Calculated properties

DFT (r2SCAN) run on Na2TcPb in P4/nmm finished: volume = 26.1 Å³/atom
DFT (r2SCAN) run on D019 Mn3Ga in P63/mmc finished: volume = 14.5 Å³/atom
DFT (r2SCAN) run on MoCu6 in P-1, No. 2, spin-restricted finished: volume = 12.2 Å³/atom
DFT (r2SCAN) run on Hg6TiV2S6 in R-3, No. 148 finished: volume = 22.2 Å³/atom
DFT (r2SCAN) run on Co3RhPt2 in R32, No. 155 finished: volume = 13.1 Å³/atom
DFT (r2SCAN) run on ZnScGaZrN4 in R3m, No. 160 finished: volume = 11.8 Å³/atom
r²SCAN+rVV10 run on CrSeI in P3m1 finished: volume = 25.8 Å³/atom
r²SCAN+rVV10 run on Zn3AlSb3 in P2/m finished: volume = 25.6 Å³/atom
DFT (r2SCAN) run on Al4B6O15 in R3 finished: volume = 9.8 Å³/atom
DFT (r2SCAN) run on Si3N4 (silicon nitride) in I-42m, No. 121 finished: volume = 10.1 Å³/atom; vs experiment: Si3N4 (P63/m): volume = 10.39 Å³/atom (200 K, diffraction)
r²SCAN+rVV10 run on HgAuTe2 in R-3m, No. 166 finished: volume = 25.6 Å³/atom
r²SCAN+rVV10 run on Cs2HgS2 in Pbam, No. 55 finished: volume = 36.3 Å³/atom
DFT (r2SCAN) run on NiTi2V2N3 in P21/m finished: volume = 10.0 Å³/atom
r²SCAN+rVV10 run on BiIn3Te6 in P-31c, No. 163 finished: volume = 44.9 Å³/atom
DFT (r2SCAN) run on BaTi2Bi2 in I4/mmm, No. 139 finished: volume = 29.9 Å³/atom
DFT (r2SCAN) run on Nb7Ge3 in P21/m, No. 11 finished: volume = 17.2 Å³/atom